Within r2SCAN, monoclinic BaBiO3 (C2/m) is found to have an atomic volume of 16.6 Å³/atom. In experiments on it, the volume is 16.35 Å³/atom (diffraction).
Within PBEsol, TaAu3 (Pmmn) is found to have an atomic volume of 16.9 Å³/atom.